First-principles data

double perovskite Ba2CdTeO6
functional: HSE06
theoretical lowest direct bandgap: 2.97 eV
experimental value: Ba2CdTeO6 (I4/m): band gap = 3.3 eV (powder, diffuse reflectance)

wurtzite-derived zinc silicon nitride
functional: r2SCAN
theoretical lowest direct bandgap: 4.15 eV

SrGeO3 [P-1]
functional: r2SCAN
theoretical lowest direct bandgap: 4.13 eV
experimental value: SrGeO3 (cubic perovskite, Pm-3m): smallest direct gap = 3.5 eV

Ba3Co(CN)3 [P63/m]
functional: HSE06
theoretical lowest direct bandgap: 1.79 eV

BiScTe3 [R3m, no. 160]
functional: HSE06
theoretical lowest direct bandgap: 1.34 eV
theoretical fundamental gap including spin–orbit effects: 0.10 eV

ZnSc2O4 [Fd-3m]
functional: HSE06
theoretical lowest direct bandgap: 4.89 eV
D_calc: 4.37 g/cm³

Ba2InSbTe5 [Pnma, no. 62]
functional: HSE06
theoretical lowest direct bandgap: 1.39 eV
theoretical fundamental gap including spin–orbit effects: 1.18 eV

sodium monophosphide [P2_12_12_1, no. 19]
functional: HSE06
theoretical lowest direct bandgap: 1.63 eV